Simulation summary

formula  space group  system  theory  atomic volume [Å^3/atom]  lab value
titanium tin indium oxide (Ti5SnIn2O2)  I4/mmm, No. 139  -  HISS  16  -
Pt-Al compound PtAl6  C2/m, No. 12  -  r2SCAN  15  -
Ti-Ta-W-Cu compound TiTaWCu  F-43m, No. 216  -  HSE06  16  -
indium aluminum antimonide (In4AlSb5)  R3m, No. 160  -  PBEsol  33  -
hexagonal CoNiP  P-62m, No. 189  -  PBEsol  10  -
monoclinic AlGaO3  -  -  LDA  10  -
delafossite AgInO2  R-3m  -3% uniaxial strain along [11-20]  rSCAN  15  unstrained AgInO2 (R-3m): volume 14.63 Å³/atom (diffraction)
Al2CTe  I-42d  -  MACE-MPA-0 (machine-learned potential)  19  -